Computed values

Compound & Space group & Method & Result & experiment \\
\hline
BaCuSF & P4/nmm & PBE & lattice parameter a 4.124 angstrom; lattice constant c 9.108 angstrom & a = 4.123, c = 9.033 Å \\
Cu3PS4 & Pmn2_1 & PBE0 & lattice parameter a 7.293 angstrom; unit cell dimension b 6.341 angstrom; lattice constant c 6.078 angstrom & a = 7.282, b = 6.339, c = 6.075 Å (diffraction, on the paper's own axes) \\